Q: What does GGA-PBE give for HfMoN2 (P-3m1, trigonal) ((11-20)-plane biaxial strain: -1%)?
A: The out-of-plane strain normal to (11-20) is 0.733 %.

Q: What does GGA-PBE give for CaTe3 (P4/mmm, tetragonal)?
A: The mean magnitude of the group velocity on the Fermi surface is 15.50 10⁵ m/s.

Task: estimate the GGA-PBEsol result for Ni3Pd3InSn (Pmm2, orthorhombic).
Answer: formation enthalpy 0.1 eV atom⁻¹

Task: estimate the GGA-PBEsol result for Pb3HfZrRuO9 (P3m1).
Answer: magnetization M 0.1 μ_B/atom

Q: What does GGA-PBEsol give for RbKPb2I6 (P4/mmm)?
A: The lowest ω_opt(Γ) (< 0 if imaginary) is -48.29 cm^-1.

Q: What does revPBE give for Cr3Mn3Zn2C2 (P4mm, tetragonal)?
A: The magnetization M is 1.2 μ_B/atom.

Q: What does GGA-PBEsol give for Pt8GeSi7 (Pm, monoclinic) (-2% uniaxial deformation along [001])?
A: The electronic density of states near the Fermi level (within about 0.4 eV) is 0.251 states/eV per atom, the E_strain is 3.995 meV per atom and the uniaxial tensile stress (negative in compression) is -4.137 GPa.

Q: What does r²SCAN+D3(BJ)-ATM give for Ba3Zr2Te7 (I4/mmm, tetragonal)?
A: The formation enthalpy is -1.5 eV atom⁻¹.

Task: estimate the GGA-PBEsol result for AgCu5Sn2 (Pmm2, orthorhombic) ((001)-plane biaxial strain: -1.6%) (remark: doubtful: the k-mesh, or the interpolation on it, may be too coarse).
Answer: E_strain 3.063 meV per atom

In experiments on unstrained GaSe (R3m), the band gap is 2.0 eV.
Q: What does PBEsol0 give for γ-gallium monoselenide (R3m, rhombohedral) ((0001)-plane biaxial strain: +1.5%)?
A: The computed E_gap is 1.6 eV.

Task: estimate the HSE06@PBE result for Mo4SSe3Te4 (Pm) (-2.4% uniaxial strain along [010]).
Answer: computed lowest direct bandgap 1.332 eV

Task: estimate the r2SCAN meta-GGA result for W7Mo (P-4m2, tetragonal) (-1% uniaxial deformation along [110]).
Answer: a-axis lattice constant 5.054 Å, unit-cell parameter c 5.048 Å, D_calc 17.81 g/cc, average nearest-neighbour interatomic distance 2.595 Å, minimum first-shell coordination distance d_min of Mo 2.524 Å and maximum first-shell bond length around molybdenum 3.110 Å